DFT results

compound  symmetry  system  theory  result  observed
TiF (titanium fluoride)  P6$_{3}$mc, hexagonal  at 10 GPa  LDA  electronic DOS in a window of about ±0.2 eV centered on the Fermi energy 1.018 states/eV per atom; spin polarization near the Fermi level -12.36 %; largest local magnetic moment (spin contribution) 0.326 μB; relative enthalpy ΔH vs. the P42/mmc polymorph -106.8 meV atom⁻¹  -
TaS$_{2}$ (tantalum sulfide)  -  two-dimensional crystal, on the lattice of TaSe2  PBE  electronic DOS in a window of about ±0.2 eV centered on the Fermi energy 0.571 states/eV per atom  -
L10 PtFe  -  -  revPBE  electronic DOS in a window of about ±0.2 eV centered on the Fermi energy 0.618 states/eV per atom; average Fermi velocity 5.361 10⁵ m/s; spin polarization near the Fermi level -36.97 %; largest local magnetic moment (spin contribution) 2.928 μB  ordered moment = 2.8 μB (for Fe, by neutron diffraction, on a bulk sample)
CrB-type AlHf  Cmcm, orthorhombic  at 20 GPa  PBE  electronic DOS in a window of about ±0.2 eV centered on the Fermi energy 0.523 states/eV per atom; average Fermi velocity 4.898 10⁵ m/s  -
Hf$_{3}$CrN$_{4}$ (hafnium chromium nitride)  Pm$\bar{3}$m, cubic  -  LDA  electronic DOS in a window of about ±0.2 eV centered on the Fermi energy 0.346 states/eV per atom; spin polarization near the Fermi level 5.03 %; largest local magnetic moment (spin contribution) 2.475 μB  -
NbZrO$_{4}$ (niobium zirconium oxide)  P4/mmm, tetragonal  +1.2% uniaxial strain along [110]  LDA  electronic DOS in a window of about ±0.2 eV centered on the Fermi energy 0.710 states/eV per atom  -
face-centered cubic Au  -  -  optB88-vdW  electronic DOS in a window of about ±0.2 eV centered on the Fermi energy 0.285 states/eV per atom; average Fermi velocity 13.73 10⁵ m/s; shear modulus (VRH average) 24.28 GPa; polycrystalline Young's modulus (Hill) 69.02 GPa; c$_{11}$ 162.2 GPa; c$_{12}$ 139.1 GPa  shear modulus = 27 GPa (approximate value), Young's modulus = 77 GPa (298 K, commercial purity), C11 = 192.44 GPa (single crystal, 296.5 K), C12 = 157 GPa (single crystal, 298 K, adiabatic)
HfTi$_{2}$N$_{3}$ (hafnium titanium nitride)  P$\bar{3}$m1, trigonal  -  LAK  electronic DOS in a window of about ±0.2 eV centered on the Fermi energy 0.348 states/eV per atom  -